Simulation summary

r2SCAN+rVV10 gives Ca₂PtInGaAs₃ [P3m1] a V/N of 23.6 Å³/atom.

r2SCAN+rVV10 predicts that InSn₃GeTe₅ [Cm] has a V/N of 30.1 Å³/atom.

DFT-r2SCAN predicts that YBiGaAlO6 [P21] has a V/N of 10.9 Å³/atom.

optB86b-vdW predicts that PdTe₂ [R-3m] has a V/N of 26.1 Å³/atom. Experiment gives PdTe2 (P-3m1) a volume of 23.90 Å³/atom (113 K, diffraction).

DFT-r2SCAN gives Ti3O2NF3 [Cmmm] a V/N of 10.7 Å³/atom.

r2SCAN+rVV10 gives AgC₄N₃ [Ima2] a V/N of 14.8 Å³/atom.

DFT-r2SCAN predicts that Ir2TiAl [I4/mmm] has a V/N of 14.3 Å³/atom.

r2SCAN+rVV10 gives TiSn₃O₅ [R3] a V/N of 16.2 Å³/atom.